revPBE predicts that Re1 Se4 Ti1 [P-6m2, no. 187] has a density of electronic states g(E) within roughly 0.2 eV on either side of the Fermi level of 0.726 states/eV per atom and a maximum site-projected spin moment of 0.000 μ_B.
r2SCAN gives Ca1 Mn2 O7 V1 [Pmmn, no. 59] a net magnetic moment μ of 0.64 μB per atom.
r2SCAN+D4 gives Ag1 Ga1 O1 Se1 [Pmm2, no. 25] (under an applied pressure of 2 GPa) a density of electronic states g(E) within roughly 0.2 eV on either side of the Fermi level of 0.304 states/eV per atom and a mean Fermi speed of 6.491 10⁵ m/s.
GFN1-xTB (tight binding) predicts that Al1 B3 N4 [P-4m2, no. 115] (under biaxial strain of +3% in the (110) plane, other dimensions fixed) has a hole conductivity effective mass (directional harmonic mean) of 1.426 m_e, a strain energy of 24.90 meV atom⁻¹ and an average in-plane stress (σ_xx + σ_yy)/2 (tensile > 0) of 17.34 GPa.
r2SCAN predicts that In1 O9 P3 [Cc, no. 9] ((001) biaxial strain, ε = -1.5%) has a lattice parameter a of 13.41 Å, a b lattice parameter of 6.512 Å, a unit-cell edge length c of 9.741 Å, a mass density of 3.442 g/cm³, a mean nearest-neighbour (NN) spacing of 1.553 Å and a d_min(O–first shell) of 1.476 Å. In experiments on unstrained In1 O9 P3 (monoclinic, Cc), the density is 3.44 g/cm³ (calculated from lattice parameters).
MACE-MPA-0 (machine-learned potential) predicts that NbMoCo4 [F-43m] (+1% uniaxial strain along [111]) has a strain energy of 0.655 meV atom⁻¹ and a stress along the uniaxial loading direction (positive for tension) of 1.611 GPa.
WC gives O5 W1 Zr1 [I4mm, no. 107] (remark: doubtful) an effective mass of electrons of 0.41 m_e.
LDA predicts that ZnAl₂O₄ spinel has a calculated min. direct gap of 4.009 eV.
revPBE gives hcp Ni ((0001) biaxial strain, ε = +3%) a net magnetic moment μ of 0.66 μB per atom. In the lab, unstrained Ni (Fm-3m) shows a saturation moment per atom of 0.6 μB (bulk value).
r2SCAN gives O2 Pb1 S1 Ti1 [P4/mmm, no. 123] a calculated min. direct gap of 0.390 eV.
PBEsol+D3 predicts that zinc-blende BP [F-43m] has a VRH Poisson's ratio of 0.131, an empirically predicted hardness H_V of 24.06 GPa, an isotropic aggregate V_P of 11.20 km/s, an aggregate shear-wave velocity V_S of 7.303 km/s and an elastic Debye temperature θ_D of 1053 K. In the lab, BP (F-43m) shows a Poisson's ratio of 0.19, a Vickers hardness of 29 GPa (polycrystal, load 4 N, Vickers) and a Debye temperature of 1025 K (zincblende).
rigid-ion Morse (force field) gives O3 Sr1 Ti1 [Amm2, no. 38] (under an applied pressure of 6 GPa) an average volume per atom of 11.7 A^3/atom. When O3 Sr1 Ti1 (Pm-3m) at ambient pressure is measured, the volume is 11.91 Å³/atom (diffraction).